DFT results

formula  symmetry  case  method  result  experiment
silicon diarsenide  Fmm2  -  r²SCAN+rVV10  magnetization M 0.00 Bohr magnetons per atom  -
ScY2C4S  Imm2  -  DFT (r2SCAN)  modulus of rigidity (G) 55 GPa; E 143 GPa  -
Cu3O4  P21/c  -  hybrid DFT (HSE06)  magnetization M 0.14 Bohr magnetons per atom  -
potassium tetraiodopalladate  P4/mmm  -  DFT (r2SCAN)  mass density 3.85 g/cc; formation energy ΔEcp relative to the most competing phases 20 meV atom⁻¹; cohesive energy 2.63 eV/atom  -
wurtzite-stannite HgAg2GeS4  -  -  r²SCAN+rVV10  mass density 5.64 g/cc; formation energy ΔEcp relative to the most competing phases -4 meV atom⁻¹; cohesive energy 3.21 eV/atom  HgAg2GeS4 (orthorhombic): density = 5.629 g/cm³ (X-ray density)
YMnCo  I41md  -  DFT (r2SCAN)  atomic volume 18.4 Å³ per atom  -
CaFeO3  Im-3  -  DFT (r2SCAN)  atomic volume 10.6 Å³ per atom  -
AlK2Cl4F  P4/mmm  -  r²SCAN+rVV10  calculated bandgap 5.48 eV  -
Cr2ZnSe4  P63mc  -  DFT (r2SCAN)  calculated direct gap Eg^dir 0.76 eV  Cr2ZnSe4 (spinel, Fd-3m): optical gap = 1.28 eV (absorption edge)
SrTl2O2F4  Ccce  -  DFT (r2SCAN)  atomic volume 14.8 Å³ per atom  -
Li5Ni2NbO8  P2  double counting: following, kelvin: 600  PBEsol+DMFT at 600 K  magnetic-ion PDOS normalized to the total DOS at the poorer DMFT gap edge (0 when the gap is absent or determined by a wide band) 1 %  -
NbThSe2Br6  C2/m  -  r²SCAN+rVV10  atomic volume 29.0 Å³ per atom  -
K2Cs2P2O7  Cm  -  DFT (r2SCAN)  atomic volume 17.6 Å³ per atom  -
AlBi3O6  R3  -  r²SCAN+rVV10  ΔHf -1.70 eV/atom  -
NaNbV2O8  P21/m  -  r²SCAN+rVV10  ΔHf -2.63 eV/atom  -
manganese thiochromite  C2/m  -  DFT (r2SCAN)  atomic volume 17.8 Å³ per atom  MnCr2S4 (Fd-3m): volume = 18.45 Å³/atom (diffraction)